Simulation summary

orthorhombic Si3Ge5 (Pmm2, No. 25) by PET-OMat-S (machine-learned potential) → formation energy 0.02 eV atom⁻¹
rhombohedral ZrTiN2 (R-3m, No. 166) by GGA-PBE → formation energy -1.70 eV atom⁻¹
WMoTe4, nanosheet by GGA-PBEsol → calculated bandgap energy 1.18 eV
trigonal NbAlC2 (P3m1, No. 156), lattice fixed to that of NbSiC2 by GGA-PBE → average nearest-neighbor distance 1.987 Å, average nearest-neighbor distance at the 4-coordinate Al site 1.997 Å
orthorhombic Sr2PdAu3Ge4 (Ibam, No. 72), ordered, space group Ibam, 50% unlike pairs by GGA-PBEsol → near-Fermi-level density of states (DOS, window half-width ≈ 0.4 eV) 0.391 states/eV per atom, relative energy vs. C222 ordering 0.207 meV per atom
β-Ge3N4, uniaxial strain ∥ [1-100]: +1.5% by GGA-PBEsol → strain energy per atom 1.765 meV per atom, uniaxial tensile stress (negative in compression) 3.232 GPa
orthorhombic ZrAl2Sn (Pmm2, No. 25), uniaxial strain ∥ [100]: +2% by GGA-PBEsol → mean atomic volume 19.9 A^3/atom
orthorhombic In5Sb4Bi (Imm2, No. 44), (001) in-plane biaxial strain of -1.5% by GGA-PBEsol → strain energy per atom 2.771 meV per atom, average in-plane stress (tensile positive) -0.862 GPa
cubic Al3Ni (Pm-3m, No. 221) by GGA-PBEsol → near-Fermi-level density of states (DOS, window half-width ≈ 0.2 eV) 0.465 states/eV per atom, mean Fermi velocity ⟨vF⟩ 7.156 10⁵ m/s, G_VRH 47.35 GPa, VRH-averaged elastic modulus E 126.8 GPa, C11 213.5 GPa, C12 90.34 GPa; vs expt.: Al3Ni (Pnma): Young's modulus = 138 GPa (single crystal, whisker, along its axis, median)
trigonal InGa2YN4 (P3m1, No. 156) by r²SCAN (remark: doubtful) → mean high-frequency relative permittivity 6.442
WSe3 (P6/mmm) by PET-OMAD-S (machine-learned potential) → mean atomic volume 31.5 A^3/atom
trigonal CsCu3S2 (P-3m1, No. 164) by r2SCAN+D3(BJ) → calculated lowest direct band-gap energy E_dir 2.065 eV
ZrCoBi (F-43m), +0.75% uniaxial strain along [110] by WC → calculated bandgap energy 1.00 eV
hexagonal LaAg2 (P6/mmm, No. 191), lattice fixed to that of LaCu2 by SCAN → near-Fermi-level density of states (DOS, window half-width ≈ 0.2 eV) 0.547 states/eV per atom, mean Fermi velocity ⟨vF⟩ 6.117 10⁵ m/s
CaF2-type PtGa2, (001) in-plane biaxial strain of +1.6% by SevenNet-0 (machine-learned potential) → mean atomic volume 18.0 A^3/atom; vs expt.: unstrained PtGa2 (Fm-3m): volume = 17.21 Å³/atom (diffraction)
ZnCNi3 (Pm-3m) by MACE-MPA-0 (machine-learned potential) → formation energy -0.08 eV atom⁻¹